Crystal & Space group & Case & expt. & Method & Result \\
\hline
antiperovskite Ca3OSn & - & - & - & r2SCAN+rVV10 & incompressibility 62 GPa \\
double perovskite Ba2MgMoO6 & - & - & band gap = 2.7 eV (powder, diffuse reflectance) & HSE & computed direct band gap 3.51 eV; computed band gap with SOC 3.45 eV \\
KInSe2 & I-42d & (312) surface & - & r2SCAN+rVV10 & surface energy γ 0.48 J/m2 \\
orthorhombic SiTe & Cmc21 & scheme: MBD-FI, parts: layers & - & HSE06+MBD-FI (on r2SCAN+rVV10's structures) & exfoliation energy at the HSE06+MBD-FI level 16.2 meV Å⁻² \\
(331) Heusler AlCo2Ti surface & - & - & - & r²SCAN & surface energy γ 2.80 J/m2 \\
half-Heusler VRuSb & F-43m & - & - & HSE & computed VBM–CBM gap 1.16 eV \\
(311) monoclinic intermetallic Mn2Fe3 surface & C2/c & - & - & r²SCAN & surface energy γ 1.81 J/m2 \\
orthorhombic intermetallic MoRu2 & Cmcm & - & - & the RPA on the bulk modulus (on r2SCAN's orbitals) & RPA bulk modulus 290 GPa \\